Simulation summary

With CHGNet 0.3.0 (machine-learned potential), we obtain for monoclinic TaAlSi (space group P2_1/m) (+1.5% biaxial strain parallel to (010)) a volume per atom of 15.7 A^3/atom.
With r²SCAN, we obtain for orthorhombic SrTaNO2 (space group Pmc2_1) (under uniaxial strain of -1% in the [010] direction) a volume per atom of 13.2 A^3/atom.
Calculations on tetragonal Zr2WSi2 (space group P4/mbm) with MACE-MPA-0 (machine-learned potential) yield a volume per atom of 16.9 A^3/atom.
Calculations on orthorhombic MnFe2Si3 (space group Cmmm) with PET-OMat-S (machine-learned potential) yield a volume per atom of 13.3 A^3/atom.
With r²SCAN, we obtain for NbSe (space group P4/nmm) a volume per atom of 20.2 A^3/atom.
Calculations on tetragonal barium zirconium selenide (BaZrSe3) (space group I4/mcm) with AM05 yield a volume per atom of 27.7 A^3/atom.
With GGA-PBEsol, we obtain for orthorhombic ordered Cd0.2Mg0.8S0.4Se0.6 (space group Imm2) a volume per atom of 25.1 A^3/atom.
As measured, AgSbTe2 (P4/mmm) has a volume of 27.91 Å³/atom (293 K, diffraction). With PET-MAD-S 1.6 (machine-learned potential), we obtain for AgSbTe2 (space group Cmmm) a volume per atom of 28.0 A^3/atom.
Calculations on orthorhombic Zn2GaMg (space group Pmma) (under uniaxial strain of +1% in the [001] direction) with GGA-PBEsol yield a volume per atom of 16.3 A^3/atom.
Calculations on trigonal Ba3Au2Zn2P4 (space group P-3m1) (-1% biaxial strain parallel to (0001)) with GGA-PBEsol yield a volume per atom of 23.5 A^3/atom.
Calculations on orthorhombic Mg2Gd3Cd (space group Cmmm) with PET-OMat-S (machine-learned potential) yield a volume per atom of 27.8 A^3/atom.
Calculations on HfZr3Ti3Tl (space group P3m1) with GGA-PBEsol yield a volume per atom of 20.0 A^3/atom.
With GGA-PBEsol, we obtain for monoclinic Sr2MgNbO6 (space group C2/m) (+3% biaxial strain parallel to (001)) a volume per atom of 13.1 A^3/atom.
Calculations on rhombohedral Cd5Zn2Se7 (space group R3m) (+1% biaxial strain parallel to (0001)) with GGA-PBEsol yield a volume per atom of 26.8 A^3/atom.
Calculations on Ca3RhCu (space group P21/m) (+0.8% biaxial strain in the (100) plane) with GGA-PBEsol yield a volume per atom of 23.9 A^3/atom.
Calculations on monoclinic B2SbAs (space group Cm) (ordered Cm structure with 56% unlike-atom pairs) with GGA-PBEsol yield a volume per atom of 15.6 A^3/atom.